DD-RSH-CAM predicts that TaRuSb in F-43m (+2.4% uniaxial strain along [001]) has a theoretical band gap Eg of 1.01 eV.
In experiments on unstrained NbRu3 (phase not stated), the band gap is 0 eV (a metal, no gap). rMS-RPBEl predicts that L12 NbRu3 (-2.4% (111) biaxial strain, out-of-plane dimension fixed) has a theoretical band gap Eg of 0.00 eV.
r2SCAN meta-GGA predicts that F in R-3m has a theoretical band gap Eg of 3.81 eV.
Experiment gives Zn2PN3 (Cmc21) a band gap of 4.2 eV (powder, N K-edge X-ray emission and absorption spectroscopy). MN12-SX gives wurtzite-derived Zn2PN3 a theoretical band gap Eg of 3.99 eV.
HSE06 hybrid DFT predicts that GaSiCN in P3m1 (lattice parameters set to AlSiCN values) has a theoretical band gap Eg of 4.35 eV.
HSE06 hybrid DFT predicts that SrTbZn2Ga2 in P-3m1 has a theoretical band gap Eg of 0.00 eV.
HSE12s gives TiVMoTe6 in Cm a theoretical band gap Eg of 0.00 eV.
SCAN gives Nb2TiMo in Cmm2 (on the lattice of Nb2WMo) a theoretical band gap Eg of 0.00 eV.
DFT (PBEsol) gives Sc3AlN4 in Pm-3m a theoretical band gap Eg of 0.29 eV.
rev-vdW-DF2 predicts that AlTe in R3m (at p = 6 GPa) has a theoretical band gap Eg of 0.31 eV.
When TaRh (phase not stated) is measured, the band gap is 0 eV (a metal, no gap). PBEsol+SOC gives TaRh in Pmma a theoretical band gap Eg of 0.00 eV.
rVV10 predicts that Y4SeS3Cl4 in Fmm2 has a theoretical band gap Eg of 2.60 eV.
PBEsol+DMFT predicts that MnCd3O4 in Pmmm (remark: not the ground state) has a theoretical band gap Eg of 1.14 eV.
PBE0-1/3 gives Cs5H3F2 in C2/m (-1.2% biaxial strain parallel to (001)) a theoretical band gap Eg of 5.17 eV.
HSE06 hybrid DFT predicts that BaHBrCl in Pm (+1% (001) biaxial strain, out-of-plane dimension fixed) has a theoretical band gap Eg of 6.27 eV.
In the lab, CdHgC4N4S4 (I-4) shows a band gap of 3.27 eV. DSH gives CdHgC4N4S4 in I-4 a theoretical band gap Eg of 5.18 eV.